| formula | space group | system | method | remark | net spin moment [Bohr magnetons per atom] | experimental value |
|---|---|---|---|---|---|---|
| ZnMn2Se4 | Fd-3m | +2.4% biaxial strain parallel to (001), zero out-of-plane strain | GGA-PBE | - | 1.14 | - |
| FeRu | P4/nmm | +3% biaxial strain in the (001) plane, other dimensions held | GGA-PBEsol | - | 1.16 | - |
| CeTi2Sn2Sb | P4mm | - | GGA-PBE | - | 0.13 | - |
| Mn4Se3Te | - | freestanding sheet | GGA-PBEsol | - | 0.69 | - |
| CuCd2ZnO4 | Pm | - | GGA-PBE | - | 0.13 | - |
| iron palladium (FePd) | Pm-3m | - | GGA-PBEsol | not the ground state | 1.69 | Fe0.5Pd0.5 (alloy, Fm-3m): saturation moment per atom 1.586 μB |
| Y2FeAl3 | R-3m | - | LDA (VWN) | - | 0.31 | - |
| SrCaTiMnO6 | Pmmm | under biaxial strain of -0.75% in the (001) plane | RPBE | - | 0.30 | - |